As measured, unstrained InSe (γ (InSe-I)) has a band gap of 1.27 eV (298 K). According to rev-vdW-DF2, InSe (indium selenide) [I4/mcm] (-1% strain applied along the [001] axis) has a theoretical electronic band gap of 0.00 eV.
According to WC, LaMn2Ag3 [P6/mmm] has a theoretical electronic band gap of 0.00 eV.
At the optB88-vdW level, ordered NbAs0.5P0.5 [Imm2] (+3% strain applied along the [010] axis) shows a density of states within about 0.2 eV of the Fermi energy of 0.196 states/eV per atom, an E(ε) − E(0) of 8.706 meV per atom and a uniaxial stress (+ tensile, − compressive) of 5.583 GPa.
According to GW (G0W0 from PBEsol), In2ScAlN4 [Cm] (+2% uniaxial strain along [100]) has a theoretical lowest direct band-gap energy E_dir of 2.133 eV.
According to DFT-PBEsol, Pb2RuNbO6 (lead ruthenium niobium oxide) [P4/mmm] (under 1.5 GPa pressure) has a length of lattice vector a of 5.606 angstrom, a c-axis length of 3.982 angstrom, a density of 9.346 g/cm3, an average nearest-neighbor distance ⟨d_NN⟩ of 2.140 angstrom and a ⟨d_NN⟩ (Pb site, 12-fold coordination) of 2.807 angstrom.
At the rev-vdW-DF2 level, Ge2Ti2Te5 [P-3m1] (+1% strain applied along the [11-20] axis) shows a length of lattice vector a of 3.811 angstrom, a c-axis length of 18.48 angstrom, a density of 6.247 g/cm3, an average nearest-neighbor distance ⟨d_NN⟩ of 2.822 angstrom, a shortest Ge nearest-neighbour distance of 2.916 angstrom and a distance from Ge to its farthest first-shell neighbor of 2.916 angstrom.
According to HSE06@PBE, CaMgGe [F-43m] (-3% biaxial strain in the (111) plane, other dimensions held) has a theoretical electronic band gap of 1.08 eV.
As measured, BaFe2As2 (I4/mmm) has a volume of 20.43 Å³/atom (293 K, diffraction). According to MACE-MPA-0 (machine-learned potential), tetragonal BaFe2As2 [I4/mmm] has a volume per atom of 19.6 Å³ per atom.
According to PET-MAD-S 1.6 (machine-learned potential), ordered W0.5Mo0.5N [P3m1] (under 6 GPa pressure) has a volume per atom of 9.9 Å³ per atom.
At the PET-MAD-S 1.6+D3(BJ) (machine-learned potential) level, TaNbO5 (tantalum niobium oxide) [Pm] (under 4.5 GPa pressure) shows a volume per atom of 13.4 Å³ per atom.
At the DFT (LDA) level, ordered Hf0.25Ti0.75Si [Pm] (+0.75% [100]/[010] shear strain) shows a density of states within about 0.4 eV of the Fermi energy of 0.371 states/eV per atom, an E(ε) − E(0) of 0.433 meV per atom and a shearing stress of 1.242 GPa.
At the PET-OMAD-S (machine-learned potential) level, Re3Bi2S3 (rhenium bismuth sulfide) [P-62m] (remark: without LO-TO splitting) shows a highest optical phonon frequency at Γ of 403 cm-1.
At the LAK level, PtTl4 [Im-3m] (at 4 GPa) shows a volume per atom of 30.8 Å³ per atom.
According to PBE+D3, a sheet of BiSbTe3 (-3% biaxial strain in its plane) has a directional harmonic mean hole mass ⟨1/m_h*⟩⁻¹ of 0.248 m₀, an E(ε) − E(0) of 15.49 meV per atom and an average in-plane stress σ_2D (+ tensile, − compressive) of -2.656 N/m.
When CuGaO2 (R-3m) is measured, the volume is 11.32 Å³/atom (diffraction). At the DFT (LDA) level, CuGaO2 (copper gallium oxide) [R3m] shows a volume per atom of 11.6 Å³ per atom.
According to DFT-r2SCAN, Mg3SnSe2Te2 [Pmmm] (+2.25% uniaxial strain along [001]) has a density of states within about 0.2 eV of the Fermi energy of 0.044 states/eV per atom, an E(ε) − E(0) of 3.363 meV per atom and a uniaxial stress (+ tensile, − compressive) of 1.885 GPa.